DFT results

Q: What does HSE06 give for Ag2PdPt3S8 (P2/m)?
A: The calculated direct gap Eg^dir is 1.54 eV and the calculated Eg^SOC is 1.09 eV.

Task: estimate the r2SCAN+U result for Gd2Ni2O5 (Ima2).
Answer: volume 12 Å^3/atom

Task: estimate the r2SCAN+D4 result for Nb1 Te4 Zr1 (C2/m) (remark: the magnetic order is undecided).
Answer: highest magnetic moment on any atom 0.24 μB, Js 0.02 T, magnitude of the spin polarisation P at the Fermi energy 18 % and energy gain of the FM state over the most stable alternative spin configuration -1 meV per magnetic atom

Q: What does r2SCAN+rVV10 give for W2 Zr1 (Fd-3m)?
A: The volume is 18 Å^3/atom.
Experiment gives it a volume of 18.40 Å³/atom (diffraction).

Task: estimate the r2SCAN result for a (100)-oriented surface of orthorhombic dinickel germanide (remark: on (100), N next to Ge and Ni, H to Ni).
Answer: r²SCAN co-adsorption energy of adjacent NH3 fragments -0.16 eV

Task: estimate the the study of adsorption in HSE06 (starting from r2SCAN+rVV10's structures) result for a (111)-oriented surface of Na8 Sb4 Sn1 (Fd-3m).
Answer: ΔE_ads(CO) at the HSE06 level -0.14 eV

Task: estimate the r2SCAN result for a (321)-oriented surface of Ca1 Cd3 Mg12 Te16 (I-43m).
Answer: γ_surf 0.5 J/m^2

Q: What does HSE06+D3 give for Al1 Bi1 Se3 (P21/c)?
A: The calculated direct gap Eg^dir is 2.14 eV, the calculated Eg^SOC is 1.47 eV, the density is 6.01 g cm⁻³ and the energy relative to the most stable decomposition products is 74 meV/atom.

Q: What does HSE06 give for cadmium polonide (F-43m)?
A: The calculated VBM–CBM gap is 0.2 eV.

Q: What does r2SCAN+rVV10 give for Sc2OsZn (Fm-3m)?
A: The formation energy from the elements is -0.5 eV per atom.

Task: estimate the r2SCAN result for B2 Fe1 Nb2 (P4/mbm).
Answer: shear modulus 168 GPa and E 411 GPa

Q: What does r2SCAN+rVV10 give for Bi1 In1 S1 (C2/m)?
A: The volume is 30 Å^3/atom.

Task: estimate the r2SCAN result for a (210)-oriented surface of Ag1 S1 Tl1 (Pnma).
Answer: γ_surf 0.3 J/m^2

Q: What does the study of doping limits (r2SCAN, against HSE06's band edges) give for AgMg2AlTe4 (I-42m)?
A: The depth of the n-type pinning level below the bottom of the conduction band is 0.93 eV, the lowest Fermi level attainable by p-type doping, referenced to the VBM is 0.54 eV and the doping limit (lesser of n-type and p-type) is 0.54 eV.

Q: What does r2SCAN give for Ca1 Cd1 Pd1 (Pnma)?
A: The formation energy from the elements is -0.6 eV per atom.

Q: What does r2SCAN give for a (013)-oriented surface of Ga1 Ge2 Mg6 (Immm) (remark: on (013), next to Ga and Mg)?
A: The dissociative adsorption barrier of gas-phase H2 (r2SCAN) is 0.731 eV and the ETS(H2 dissociation, r²SCAN) is 0.73 eV.